DFT results

According to EAM (force field), Au in Fm-3m (-0.8% uniaxial strain along [001]) has a strain-induced change in total energy of 0.141 meV per atom and a uniaxial stress σ (positive in tension) of -0.314 GPa.
According to r²SCAN+rVV10, A15 Nb3Ge in Pm-3n has a mean density of states in a window of roughly ±0.2 eV centred on EF of 1.306 states/eV per atom.
At the PET-OMAD-S (machine-learned potential) level, Ge5C7 in Pmm2 shows a cell volume per atom of 10.8 Å³/atom.
According to PBEsol, Cs2AgSbBr6 in P4/mmm has a theoretical density of 4.689 g/cm³, a mean nearest-neighbour distance of 2.942 angstrom, a cell length a of 5.524 angstrom, a c-axis lattice parameter of 11.31 angstrom and a mean Sb-site bond distance (CN = 6) of 2.761 angstrom.
According to PBEsol, In3Al3N2Sb4 in P3m1 has a cell volume per atom of 24.7 Å³/atom.
At the MEAM (force field) level, MnFe2Ni3 in Pmma (-1.5% uniaxial strain along [001]) shows a strain-induced change in total energy of 1.541 meV per atom and a uniaxial stress σ (positive in tension) of -2.820 GPa.
According to PBE, an atomically thin sheet of GeAs₂STe₃ (on the lattice of GeSb2STe3) (remark: doubtful) has an electron affinity (EA) of 4.72 eV.
According to r2SCAN, rutile HfO₂ in P4₂/mnm, #136 has a cell length a of 4.817 angstrom, a c-axis lattice parameter of 3.206 angstrom, a theoretical density of 9.397 g/cm³, a mean nearest-neighbour distance of 2.078 angstrom and a shortest Hf nearest-neighbor distance of 2.078 angstrom. When HfO2 (phase not stated) is measured, the density is 10.2 g/cm³.
At the PBE level, ZrSiC₂ in P3m1, #156 shows a harmonic average of the effective mass of holes over crystal directions of 2.089 m0.
According to PBE, Ta in Im-3m, #229 has a mean density of states in a window of roughly ±0.2 eV centred on EF of 1.395 states/eV per atom, a direction-averaged Drude plasma frequency of 8.722 eV and a product of resistivity and electron mean free path, averaged over directions of 4.294 10⁻¹⁶ Ω m². In experiments on it, the plasma energy is 7.2 eV (295 K, Drude fit).
According to r2SCAN, Ag in R-3m, #166 (at 8 GPa) has a cell volume per atom of 16.3 Å³/atom. Measurements on Ag (Fm-3m) at ambient pressure find a volume of 17.05 Å³/atom (293 K, diffraction).
At the PBEsol level, alumotantite (AlTaO₄) (-2% uniaxial strain along [010]) shows a harmonic average of the effective mass of holes over crystal directions of 1.477 m0, a strain-induced change in total energy of 4.276 meV per atom and a uniaxial stress σ (positive in tension) of -6.639 GPa.
At the PBE0@PBE level, CdZn₂SeTe₂ in Cm, #8 (+2.4% biaxial strain in the (010) plane) shows a computed bandgap of 1.87 eV.
At the PBE+U level, Ca₆Y₂Cr₄O₁₅ in C2, #5 shows a highest spin moment of any atom of 2.920 μ_B.
According to PBEsol, TaVO₅ in Cmmm, #65 (at 6 GPa) has a computed bandgap of 0.00 eV.
According to RPBE, CoAg₂Al in P3m1, #156 (at 10 GPa) has a mean density of states in a window of roughly ±0.2 eV centred on EF of 0.617 states/eV per atom, a mean Fermi speed of 3.880 10⁵ m/s, a spin polarization around the Fermi energy of -29.38 % and a highest spin moment of any atom of 0.959 μ_B.
At the SevenNet-0 (machine-learned potential) level, GeZr₂O₆ in I4/mmm, #139 shows a softest optical mode frequency at q = 0 (negative if unstable) of -196.0 cm^-1.
At the PBEsol level, MgZnSe₂ in R3m, #160 shows an elastic stiffness c13 of 35.75 GPa, an elastic stiffness c33 of 97.07 GPa, an elastic stiffness c44 of 15.97 GPa, a ν_VRH of 0.339, a longitudinal sound speed in the polycrystalline material of 4.394 km/s and an aggregate shear-wave velocity VS of 2.171 km/s.
At the SCAN level, MnCo₄Ni₃ in P-4m2, #115 shows a mean density of states in a window of roughly ±0.2 eV centred on EF of 0.700 states/eV per atom, a spin polarization around the Fermi energy of -52.96 % and a highest spin moment of any atom of 3.351 μ_B.
At the PBE level, Nb₂Se₅ in I4/mmm, #139 (at 4 GPa) shows a mean density of states in a window of roughly ±0.2 eV centred on EF of 0.478 states/eV per atom.
According to GLLB-SC, Sn₂CN₄ in Aea2, #41 has a harmonic average of the effective mass of holes over crystal directions of 1.090 m0.
According to SevenNet-0 (machine-learned potential), A15 V₃Pb (-0.8% uniaxial strain along [111]) has a strain-induced change in total energy of 0.198 meV per atom and a uniaxial stress σ (positive in tension) of -0.502 GPa.
At the GFN1-xTB (tight binding) level, Sn₃Ge₃Si₄ in Imm2, #44 (-0.75% biaxial strain in the (001) plane) shows a cell volume per atom of 25.4 Å³/atom.
According to LDA, SnSi₇ in Amm2, #38 (at 1.5 GPa) has a cell volume per atom of 20.7 Å³/atom.
At the PBE level, Tl₂Y₂S₃O in Pm, #6 (+2% biaxial strain in the (001) plane, other dimensions held) shows a harmonic average of the effective mass of holes over crystal directions of 0.471 m0, a strain-induced change in total energy of 7.037 meV per atom and a half-trace of the in-plane stress tensor (compression negative) of 2.165 GPa.
According to r2SCAN, Ag₂CO₃ in P6₃/mmc, #194 (on the lattice of Na2CO3) (remark: doubtful) has a harmonic average of the effective mass of holes over crystal directions of 1.426 m0.
According to SevenNet-l3i5 (machine-learned potential), Sc₄InN₅ in C2/m, #12 has a heat of formation of -1.50 eV per atom.
According to optB88-vdW, NiAs-type CrTe in P6₃/mmc, #194 has a net spin moment of 1.96 μ_B/atom. When it is measured, the saturation moment per atom is 1.25 μB (0 K).
At the LDA level, romarchite (SnO) (+2.4% uniaxial strain along [001]) shows a computed bandgap of 0.00 eV. Measurements on unstrained SnO (P4/nmm) find a band gap of 0.7 eV (indirect, approximate).
At the r2SCAN level, TiMoSi in P-62m, #189 (remark: doubtful: it includes the strain energy of another functional's geometry) shows a heat of formation of -0.60 eV per atom.
At the GFN1-xTB (tight binding) level, SnSi₃C₂Ge₂ in Pm, #6 (-0.8% biaxial strain in the (010) plane) shows a cell volume per atom of 16.8 Å³/atom.
At the PBEsol level, an atomically thin sheet of LaBr₂ (+1% biaxial strain in its plane) shows a mean density of states in a window of roughly ±0.2 eV centred on EF of 1.516 states/eV per atom.